Computed values

crystal; symmetry; case; experiment; theory; remark; result
trigonal Pb2MgS3; P-3m1; -; -; HSE06; -; calculated E_g 0.95 eV
orthorhombic ScHf4Ti; Amm2; +2.4% (100) biaxial strain, out-of-plane dimension fixed; -; r²SCAN; without LO-TO splitting; highest optical phonon frequency at Γ 214 cm^-1
trigonal LiRhS2; P-3m1; -; -; r²SCAN; -; mean atomic volume 15.7 Å3/atom
trigonal Ba3SrTa2O9; P-3m1; (0001)-plane biaxial strain: +1%; unstrained Ba3SrTa2O9 (P-3m1): a = 5.95, c = 7.47 Å (powder); r²SCAN; -; "cell length a 6.021 Å; cell length c 7.480 Å; volumetric mass density 7.109 g/cm3; nearest-neighbor distance averaged over all atoms 2.188 Å; minimum first-shell coordination distance d_min of Ba 2.935 Å; maximum first-shell Ba–neighbour separation r_max 3.015 Å"